Calculated properties

r2SCAN meta-GGA run on SrAl2O4 (P21/m) finished: computed direct band gap = 5.374 eV; vs experimental value: SrAl2O4 (P21): optical gap 6.5 eV (onset of fundamental absorption in VUV spectra)
DSH+SOC run on rhombohedral CaCd2ZnSe4 (#160), at 4 GPa finished: computed direct band gap = 2.316 eV
HSE06 hybrid DFT run on GaAs (P42/mnm) finished: computed direct band gap = 1.317 eV; vs experimental value: GaAs (F-43m): band gap 1.4 eV (300 K)
HSE06 hybrid DFT run on NaLiMgSe2 (P3m1) finished: computed direct band gap = 3.130 eV
DFT-LDA run on monoclinic MgHg2S3 (#9), +3.6% [010] uniaxial strain finished: computed direct band gap = 0.409 eV
DSH+SOC run on trigonal La4Sb2S3 (#164) finished: computed direct band gap = 1.353 eV
r2SCAN meta-GGA run on InSbO4 (I-4) (remark: doubtful: it relaxed to a cell whose proportions differ from the given one's by over 8%) finished: computed direct band gap = 2.882 eV
DSH run on rhombohedral CdAs2PbO6 (#146) finished: computed direct band gap = 3.298 eV
HSE06 hybrid DFT run on vacancy-ordered double perovskite Cs2SnBr6 finished: computed direct band gap = 2.734 eV
DFT-LDA run on rhombohedral GaAlN2 (#160), uniaxial [11-20] strain of +1%, laterally clamped finished: computed direct band gap = 2.753 eV
HSE06 hybrid DFT run on cubic CdO (#225) finished: computed direct band gap = 2.150 eV; vs experimental value: smallest direct gap 2.3 eV (rocksalt, optical band gap)
HSE06 hybrid DFT run on PbCO2Cl (C2/m), -1% biaxial strain in the (010) plane finished: computed direct band gap = 4.344 eV
DD-r2SCANH run on trigonal Na2ThAs2 (#164), lattice parameters set to Na2ThP2 values finished: computed direct band gap = 2.409 eV
N12-SX run on tetragonal MgTlSb (#129) finished: computed direct band gap = 1.157 eV
SCAN0 run on monoclinic Sr2YNbO6 (#12) finished: computed direct band gap = 5.998 eV; vs experimental value: Sr2YNbO6 (P21/c): band gap 3.9 eV (powder, diffuse reflectance)
HSE06 hybrid DFT run on orthorhombic MgYNO (#26), lattice parameters set to MgLaNO values finished: computed direct band gap = 2.804 eV
evGW@r2SCAN run on gamma-InSe (#160), -3% [1-100] uniaxial strain finished: computed direct band gap = 1.746 eV; vs experimental value: unstrained InSe (rhombohedral, R3m): smallest direct gap 1.35 eV
AM05 run on rhombohedral CdGaSbSe (#160) (remark: doubtful: the gap is so narrow that the bands may be crossed or inverted) finished: computed direct band gap = 0.106 eV
M11 run on trigonal GeSi5 (#156), at 1.5 GPa finished: computed direct band gap = 6.287 eV
HSEsol run on trigonal InGa2AlP4 (#156) finished: computed direct band gap = 1.795 eV
GW (G0W0 from HSE06) run on diamond (C), under +1.12% shear between [001] and [110] finished: computed direct band gap = 7.635 eV; vs experimental value: unstrained C (diamond, Fd-3m): smallest direct gap 7.3 eV
HSE06 hybrid DFT run on tetragonal CsAgCaH4 (#107) finished: computed direct band gap = 2.809 eV
HSE06 hybrid DFT run on orthorhombic ZnGeN2 (Pna21) finished: computed direct band gap = 3.257 eV; vs experimental value: band gap 3.4 eV (photoluminescence)
GW (G0W0 from r2SCAN) run on rhombohedral CdZn4S3Te2 (#160), at 4 GPa finished: computed direct band gap = 1.562 eV
HSE06 hybrid DFT run on monoclinic Al2GaB2P5 (#8), +1.5% [010] uniaxial strain finished: computed direct band gap = 1.340 eV, energy difference ΔE with respect to the unstrained lattice = 2.098 meV per atom, uniaxial normal stress (compression negative) = 2.686 GPa
DSH run on 2H β-GaSe, at 0.5 GPa finished: computed direct band gap = 2.254 eV; vs experimental value: GaSe (P63/mmc) at ambient pressure: smallest direct gap 1.97 eV (powder, diffuse reflectance)
MGGAC run on AlIn3P4 (P-43m), -3% uniaxial strain along [111], other dimensions held finished: computed direct band gap = 2.167 eV; vs experimental value: AlIn3P4 (alloy, P63mc): band gap 2.05 eV (nanostructure, 300 K, cathodoluminescence)
HSE06 hybrid DFT run on cubic Cs2CdSnBr6 (#225) finished: computed direct band gap = 2.729 eV
SCAN0 run on SiSn (P-6m2), at 0.5 GPa (remark: doubtful: the cell may not be fully relaxed) finished: computed direct band gap = 1.510 eV
r2SCAN+rVV10 run on monoclinic Cd2Zr3O8 (#12), -1.6% [001] uniaxial strain finished: computed direct band gap = 3.939 eV
DFT-LDA run on monoclinic Pb5SnTe6 (#12), ε_biax = +2.25% in the (100) plane, all other strains zero finished: computed direct band gap = 0.489 eV
HISS run on rhombohedral CdInSbSe (#160) finished: computed direct band gap = 0.686 eV